Simulation summary

Au7Ag3Sn2Bi3 in P3m1, at 4.5 GPa; optB88-vdW; D(E) averaged from about 0.4 eV below to about 0.4 eV above E_F 0.340 states/eV per atom
AlIn2N3 in P3m1; MACE-MPA-0+D3(BJ) (machine-learned potential); atomic volume 13.9 A^3/atom
WTaCN in Pmm2, (001) biaxial strain, ε = +1%; optB88-vdW; D(E) averaged from about 0.2 eV below to about 0.2 eV above E_F 0.071 states/eV per atom
AlAuS2 in P4/mmm; rev-vdW-DF2; atomic volume 17.5 A^3/atom
Be2Cd2S3Se in Pmm2; B3LYP; calculated smallest valence-to-conduction band gap at the same k-point 3.007 eV
GeSSe in P3m1; PBE+D3(BJ); lattice constant a 3.506 Å; lattice constant c 5.857 Å; crystallographic density D_x 4.893 g/cc; nearest-neighbor distance averaged over all atoms 2.480 Å [measured: GeSSe (β): density 3.6 g/cm³ (phase obtained by shock compression)]
CuCo in P-6m2, ε = +2% along [11-20], all other strain components zero; LDA; D(E) averaged from about 0.2 eV below to about 0.2 eV above E_F 1.049 states/eV per atom; average Fermi velocity 3.112 10⁵ m/s; electron spin polarization in an energy window around E_F -68.48 %; maximum local spin moment 1.574 Bohr magnetons; energy difference ΔE with respect to the unstrained lattice 4.622 meV atom⁻¹; uniaxial stress σ (positive in tension) 6.112 GPa
AlGaIn2O6 in P-6m2, 3 GPa; GGA-PBE; frequency of the lowest Γ-point optical mode (negative values denote imaginary frequencies) 87.10 cm^-1
CaZrAg2Pb2 in P-62m; r²SCAN; calculated E_gap 0.00 eV
Fe in Fm-3m; GGA-PBEsol (remark: doubtful); D(E) averaged from about 0.2 eV below to about 0.2 eV above E_F 1.632 states/eV per atom; average Fermi velocity 3.708 10⁵ m/s; modulus of rigidity (Hill average) 193.1 GPa; isotropic Young's modulus in the Voigt–Reuss–Hill (VRH) scheme 481.7 GPa; elastic tensor component C11 471.9 GPa; elastic tensor component C12 241.3 GPa [measured: Fe (bcc, Im-3m): shear modulus 81.6 GPa; Fe (α, Im-3m): Young's modulus 210 GPa (293 K)]
Th in Fm-3m, started as I4/mmm; GGA-PBEsol; atomic volume 30.4 A^3/atom [measured: volume 32.86 Å³/atom (diffraction)]
CaI2, 2D slab; PBE+D2; valence band maximum below the vacuum level 6.64 eV
ZrP in P63/mmc, using the ZrAs cell parameters; PET-OMat-S (machine-learned potential); frequency of the lowest Γ-point optical mode (negative values denote imaginary frequencies) 82.50 cm^-1
CuAlI4, sheet; GGA-PBE (remark: without LO-TO splitting); ω_max(Γ) 290 cm^-1
NiIr2Si6 in I4/mmm; GGA-PBE; atomic volume 14.9 A^3/atom
Mo2W2SeTe7 in P3m1; HSE06@PBE; calculated smallest valence-to-conduction band gap at the same k-point 1.214 eV
SnCd3Pt3Sb in Pm; GGA-PBE; D(E) averaged from about 0.2 eV below to about 0.2 eV above E_F 0.284 states/eV per atom
AlAgLi2 in Fm-3m; GGA-PBEsol; D(E) averaged from about 0.2 eV below to about 0.2 eV above E_F 0.299 states/eV per atom; average Fermi velocity 10.51 10⁵ m/s
GaSe, sheet; GGA-PBEsol; valence band maximum below the vacuum level 5.88 eV
VHfO4 in Cmmm, 4 GPa; GGA-PBEsol; lattice constant a 6.485 Å; lattice constant b 6.544 Å; lattice constant c 3.070 Å; crystallographic density D_x 7.480 g/cc; nearest-neighbor distance averaged over all atoms 1.939 Å; minimum first-shell distance around Hf 2.042 Å
PdNi3Si8 in P4/mmm; WC; D(E) averaged from about 0.4 eV below to about 0.4 eV above E_F 0.310 states/eV per atom
2H-PbI2 in P-3m1; PBE0@PBE; calculated smallest valence-to-conduction band gap at the same k-point 3.542 eV [measured: band gap 2.53 eV (2H)]
Ga3PAs2 in Cm, ordered Cm structure with 50% unlike-atom pairs; SCAN (remark: doubtful: it includes the strain energy of another functional's geometry); energy per atom referenced to the Cm-ordered phase with 44% unlike pairs -1.346 meV atom⁻¹
Sn2ReMoS8 in Pmm2, ε = +1% along [001], all other strain components zero; LDA; D(E) averaged from about 0.4 eV below to about 0.4 eV above E_F 0.362 states/eV per atom
Ti2Ni in Fm-3m; MACE-MPA-0 (machine-learned potential); atomic volume 16.2 A^3/atom [measured: Ti2Ni (Fd-3m): volume 14.94 Å³/atom (diffraction)]
AlGa2As3 in Imm2, (001) biaxial strain, ε = +4.5%; HSE06@PBE; calculated smallest valence-to-conduction band gap at the same k-point 0.911 eV
BaY2FeO5 in P4/mbm; PBE+U; enthalpy of formation -3.18 eV/atom
InNiAuMn in P-43m; GGA-PBE (remark: doubtful: it includes the strain energy of another functional's geometry); relative energy vs. F-43m ordering 5.946 meV atom⁻¹
stishovite (SiO2) in P42/mnm, at 8 GPa; GGA-PBEsol; volume strain ε_V -2.562 %
Ni3CdCs4F12 in R-3m, (0001) in-plane biaxial strain of +3.6%, no out-of-plane cell relaxation; GGA-PBEsol; maximum local spin moment 1.675 Bohr magnetons; energy difference ΔE with respect to the unstrained lattice 11.79 meV atom⁻¹; average in-plane normal stress (+ tensile, − compressive) 3.368 GPa
Sn2Ge3S2Te3 in Cm, uniaxial strain ε = -0.8% along [010]; r²SCAN; calculated E_gap 0.58 eV
Sn5GeC4 in Imm2; r²SCAN (remark: doubtful); D(E) averaged from about 0.2 eV below to about 0.2 eV above E_F 0.073 states/eV per atom